{"compound": "Mg5ZnO6", "space_group": "C2/m", "system": "N substituting for O (next to 5 Mg and 1 Zn), 16.7% N", "method": "PBE+D3", "remark": "doubtful: the moment doesn't fit the electron count, so bands are partly filled on this k-mesh", "computed largest eigenvalue gap in the neighborhood of the Fermi level [eV]": 2.128, "computed HOMO-LUMO energy gap ΔEHL [eV]": 0.000}
{"compound": "Ag5PS4Cl2", "space_group": "Amm2", "method": "r2SCAN", "computed largest eigenvalue gap in the neighborhood of the Fermi level [eV]": 1.822, "computed HOMO-LUMO energy gap ΔEHL [eV]": 1.822, "lab value": "optical gap 2.71 eV (at room temperature, by diffuse reflectance)"}
{"compound": "GaAl4PAs4", "space_group": "R3m", "system": "Ge substituting for As (site 2 of 4), 1 in 16", "method": "PBEsol", "remark": "doubtful: the moment doesn't fit the electron count, so bands are partly filled on this k-mesh", "computed largest eigenvalue gap in the neighborhood of the Fermi level [eV]": 0.750, "computed HOMO-LUMO energy gap ΔEHL [eV]": 0.000}
{"compound": "orthorhombic ordered W0.75Mo0.25Se2", "space_group": "Pmm2, no. 25", "system": "Cl_Se center (site 3 of 4), sublattice concentration 1/16", "method": "PBE+D3(BJ)", "computed largest eigenvalue gap in the neighborhood of the Fermi level [eV]": 0.686, "computed HOMO-LUMO energy gap ΔEHL [eV]": 0.000}